DFT results

compound, space group, experiment, functional, remark, E_f [eV atom⁻¹]
Al₂CaNiZn, "I4mm, no. 107", -, PBEsol, -, -0.4
BrCaClCs₂I₂, "Immm, no. 71", -, r2SCAN, -, -2.2
BaBiCaF, "P4/nmm, no. 129", -, r2SCAN+D3(BJ), -, -2.2
stannite Cu2CdSiTe4, I-42m, -, PET-OMAD-S (machine-learned potential), -, -0.1
GaGe₃Ni₄, "Im-3m, no. 229", -, HSE06, -, -0.2
C₃CrSiTa, "P3m1, no. 156", -, PET-OMat-S (machine-learned potential), -, 0.2
CoHf₄P, "I422, no. 97", -, PBEsol, -, -0.7
NbRhTa₂, "P4/mmm, no. 123", -, PBEsol, -, -0.3
In₂SSe, "R3m, no. 160", -, PET-OMAD-S (machine-learned potential), -, -0.4
MoTe₆TiV, "Cm, no. 8", -, r2SCAN+SOC, doubtful: it includes the strain energy of another functional's geometry, -0.4
FeGeZr₂, "P2₁/m, no. 11", -, PBEsol, -, -0.6
SiTa, "P-6m2, no. 187", -, PBEsol, -, -0.3
CaMgRb₂Sb₂, "P-4m2, no. 115", -, HSE06, doubtful: it includes the strain energy of another functional's geometry, -0.8
RhIn2, Cmc21, -, HSE06, -, -0.5
AsGa₅InN₅, "P3m1, no. 156", -, PBEsol, -, -0.2
Al₂Ni₃Y, "Cmmm, no. 65", -, LAK, doubtful: it includes the strain energy of another functional's geometry, -0.5
LiO₈, "C2, no. 5", -, HSE06, doubtful: it relaxed to a cell whose proportions differ from the given one's by over 8%, 0.1
Fe₅Ni, "P4/mmm, no. 123", -, HSE06, not the ground state, -0.1
AuLaMgPt, "R3m, no. 160", -, HSE06, doubtful: it includes the strain energy of another functional's geometry, -0.9
GePb₆Sn₅, "P3m1, no. 156", -, r2SCAN, -, 0.2
Pd₅V, "Cmmm, no. 65", -, PET-OMat-S (machine-learned potential), -, -0.2
Cd₂Pb₂S₃Se, "R-3m, no. 166", -, AM05, doubtful: it includes the strain energy of another functional's geometry, -0.5
Al₃AsIn₃N₄Sb, "Cm, no. 8", -, r2SCAN, -, -0.4
Cu2ZnSnSe4, Pmn21, Cu2ZnSnSe4 (I-4): formation enthalpy = -392 kJ/mol (calorimetry of direct synthesis from the elements), PBEsol, -, -0.4